First-principles data

Q: What does GGA-PBEsol give for LuAg₂ [I4/mmm, #139]?
A: The mean atomic volume is 19.5 A^3/atom.

Q: What does HSE06+D3 give for Al2SiO4(OH)2 [Pnma]?
A: The mean atomic volume is 7.9 A^3/atom.

Task: estimate the r2SCAN, at 300 K with vibrations result for B2 TiCo [Pm-3m].
Answer: mean atomic volume 13.4 A^3/atom

Q: What does vdW-DF2 give for half-Heusler zirconium nickel stannide [F4̄3m, #216]?
A: The elastic modulus C33 is 188 GPa, the elastic modulus C44 is 56.7 GPa and the elastic modulus C66 is 56.7 GPa.

Q: What does r2SCAN+rVV10 give for FeOCl [Pmmn]?
A: The elastic modulus C33 is 34.7 GPa, the elastic modulus C44 is 13.5 GPa and the elastic modulus C66 is 56.4 GPa.

Task: estimate the optB86b-vdW result for chalcopyrite CdSnAs2 [I-42d].
Answer: elastic modulus C33 68.9 GPa, elastic modulus C44 31.0 GPa and elastic modulus C66 30.5 GPa

As measured, CrS (C2/c) has a formation enthalpy of -155.6 kJ/mol (monoclinic, 298 K).
Q: What does LAK give for monoclinic chromous sulfide?
A: The formation energy is -0.90 eV/atom.

When HfN (Fm-3m) is measured, the bulk modulus is 306 GPa (rock salt).
Q: What does r2SCAN0 give for rock-salt hafnium(III) nitride [Fm3̄m, #225]?
A: The bulk modulus K is 299 GPa.

As measured, SrB4O7 (Pmn21) has a = 10.711, b = 4.427, c = 4.235 Å (diffraction, on the paper's own axes).
Q: What does optB86b-vdW give for strontium tetraborate [Pmn2₁, #31]?
A: The lattice parameter a is 10.733 Å, the lattice parameter b is 4.438 Å and the cell length c is 4.250 Å.

Experimentally, TaSi2 (P6422) has a volume of 14.47 Å³/atom (diffraction).
Task: estimate the PET-OMat (a learned potential that was trained on PBE), at its own relaxed structure and not DFT's result for C40 tantalum disilicide [P6₄22, #181].
Answer: mean atomic volume 14.7 A^3/atom

As measured, CsI (Pm-3m) has a shear modulus of 7.3 GPa (CsCl type), a Young's modulus of 18 GPa (cubic, polycrystal, 293 K), a Poisson's ratio of 0.26 (CsCl type), a C11 of 24.46 GPa (CsCl type, single crystal, 298 K) and a C12 of 6.7 GPa (300 K).
Q: What does BEEF-vdW give for CsCl-type CsI [Pm-3m]?
A: The isotropic shear modulus is 5.47 GPa, the aggregate Young's modulus is 13.6 GPa, the ν (polycrystalline) is 0.248, the elastic modulus C11 is 19.8 GPa, the elastic modulus C12 is 3.6 GPa and the elastic modulus C13 is 3.6 GPa.

As measured, PbS (Fm-3m) has a bulk modulus of 52.8 GPa.
Q: What does AM05 give for B1 lead monosulfide?
A: The bulk modulus K is 58 GPa.